Br4InK3 (space group I4/mmm, tetragonal); DFT-PBEsol (remark: without LO-TO splitting); highest zone-center phonon: 122 cm-1
IrRu5 (space group P-62m, hexagonal); DFT-PBEsol (remark: without LO-TO splitting); highest zone-center phonon: 266 cm-1
V2CuRuNi2Ga2 (space group C222); DFT-PBEsol (remark: without LO-TO splitting); highest zone-center phonon: 295 cm-1
gallium (space group R-3m, rhombohedral); DFT-r2SCAN (remark: without LO-TO splitting); highest zone-center phonon: 284 cm-1 [expt.: Ga (Cmce): highest zone-centre phonon 246 cm⁻¹ (Raman scattering)]
Mo3S6Te2Ti (space group P3m1, trigonal); rVV10 (remark: without LO-TO splitting); highest zone-center phonon: 412 cm-1
ZrGa2 (space group P6/mmm); DFT (LDA) (remark: without LO-TO splitting); highest zone-center phonon: 308 cm-1
B2FeMn3 (space group Fmm2, orthorhombic), +1% biaxial strain in the (001) plane; DFT-PBEsol (remark: without LO-TO splitting); highest zone-center phonon: 628 cm-1
AsBeRb (space group P-6m2, hexagonal); DFT-r2SCAN (remark: without LO-TO splitting); highest zone-center phonon: 525 cm-1
Hg2Pb2S3Se (space group R-3m, rhombohedral); DFT-PBEsol (remark: without LO-TO splitting); highest zone-center phonon: 217 cm-1
chalcopyrite silver aluminum sulfide, +2% uniaxial strain along [001]; DFT-PBEsol (remark: without LO-TO splitting); highest zone-center phonon: 434 cm-1
Br2Sr2Te (space group R-3m, rhombohedral); HSE06+D3 (remark: without LO-TO splitting); highest zone-center phonon: 160 cm-1
AlIn3Sb4 (space group Pm, monoclinic); CHGNet 0.3.0 (machine-learned potential) (remark: without LO-TO splitting); highest zone-center phonon: 198 cm-1
Br6Cs2SrZn (space group Fm-3m, cubic); MACE-MPA-0 (machine-learned potential) (remark: without LO-TO splitting); highest zone-center phonon: 170 cm-1
Bi2CaMn2 (space group P2_1/m, monoclinic); DFT-PBEsol (remark: not the ground state; without LO-TO splitting); highest zone-center phonon: 219 cm-1
Cl2Cs2F4S (space group I4/m, tetragonal), on the lattice of Cs2SeF4Cl2; DFT-PBEsol (remark: without LO-TO splitting); highest zone-center phonon: 480 cm-1
Cd4S3Se (space group I4/mmm, tetragonal), -2% uniaxial strain along [100]; MACE-MPA-0 (machine-learned potential) (remark: without LO-TO splitting); highest zone-center phonon: 228 cm-1
AsAuTe4 (space group C2/m, monoclinic); DFT-HSE06 (remark: without LO-TO splitting); highest zone-center phonon: 157 cm-1
AlMnMoW (space group F-43m, cubic), on the lattice of WMnFeAl; DFT-PBEsol (remark: without LO-TO splitting); highest zone-center phonon: 413 cm-1
K2TlCl3 (space group Immm), +1.5% biaxial strain in the (100) plane, other dimensions held; DFT-r2SCAN (remark: without LO-TO splitting); highest zone-center phonon: 139 cm-1
potassium hexafluoroantimonate (space group Fm-3m, cubic); DFT-PBEsol (remark: without LO-TO splitting); highest zone-center phonon: 642 cm-1
Al2Co3Cu (space group P4mm, tetragonal), +3% biaxial strain in the (001) plane; DFT-r2SCAN (remark: without LO-TO splitting); highest zone-center phonon: 331 cm-1
aluminum niobate (space group Pnc2, orthorhombic), +0.8% uniaxial strain along [100]; DFT-r2SCAN (remark: without LO-TO splitting); highest zone-center phonon: 880 cm-1
AgMnAlTe3 (space group Cm); DFT-HSE06 (remark: not the ground state; without LO-TO splitting); highest zone-center phonon: 333 cm-1
Ti (space group P6/mmm), -1.2% uniaxial strain along [1-100]; SG4 (remark: without LO-TO splitting); highest zone-center phonon: 226 cm-1